Simulation summary

Calculations on tetragonal RbMnTe2 (No. 119) (biaxially strained by -1.5% in the (001) plane) with DFT (LDA) yield a volume per atom of 31 Å³/atom.
Calculations on orthorhombic PrCoGa (No. 62) with DFT (PBE) yield a volume per atom of 19 Å³/atom. When it is measured, the volume is 19.17 Å³/atom (diffraction).
With PET-OMAD-S (machine-learned potential), we obtain for trigonal Ga6N5P (No. 156) a volume per atom of 13 Å³/atom.
Calculations on CdZn3S2Te2 (Cmm2) (+2% biaxial strain in the (010) plane) with PBE+D3 yield a volume per atom of 26 Å³/atom.
With DFT (PBE), we obtain for monoclinic In5GaAs6 (No. 8) (biaxially strained by +2.4% in the (001) plane) a volume per atom of 30 Å³/atom.
With DFT (PBEsol), we obtain for tetragonal Ba2FeNbO6 (No. 123) (biaxially strained by +1.5% in the (001) plane) (remark: not the ground state) a volume per atom of 13 Å³/atom.
Calculations on hexagonal Cu4As2Se (No. 187) with optB88-vdW yield a volume per atom of 20 Å³/atom.
With Stillinger-Weber (force field), we obtain for tetragonal ordered ZnS0.5Se0.5 (No. 115) (biaxially strained by +2% in the (001) plane) a volume per atom of 22 Å³/atom.